Simulation summary

- Nb2SiP (space group P4mm): DFT-HSE06 atomic volume 15 Å³/atom
- AlBP2 (space group Pmn21): PET-OMat-S (machine-learned potential) atomic volume 16 Å³/atom
- Nb₃S₅Se (space group P3m1, trigonal): HSE06+D3(BJ) atomic volume 18 Å³/atom
- Ta₂PdAuAl₂ (space group C2/m, monoclinic): SevenNet-l3i5 (machine-learned potential) atomic volume 16 Å³/atom
- dehydroxylated pyrophyllite (Al₂Si₄O₁₁), (001) in-plane biaxial strain of +1.5%: HSE06+D3(BJ) atomic volume 13 Å³/atom; vs experiment: unstrained Al2Si4O11 (P-1): volume = 13.02 Å³/atom (diffraction)
- Cr3Si-type Mo₃Sn, (001) in-plane biaxial strain of -3%: r²SCAN+D3(BJ) atomic volume 16 Å³/atom
- BaMgZn₂ (space group Amm2, orthorhombic): WC atomic volume 25 Å³/atom
- WMoN (space group P2/m): DFT-r2SCAN atomic volume 12 Å³/atom
- BaCa₃Pd (space group Pm3̄m, cubic): PET-OMAD-S (machine-learned potential) atomic volume 37 Å³/atom
- Zr₂PdAl₃ (space group R3̄m, rhombohedral): MACE-MPA-0 (machine-learned potential) atomic volume 17 Å³/atom
- KNaLiAs (space group R3m, rhombohedral): MACE-MPA-0 (machine-learned potential) atomic volume 29 Å³/atom
- LaYBi2 (space group R-3m), +1% biaxial strain in the (10-10) plane: r²SCAN+SOC atomic volume 34 Å³/atom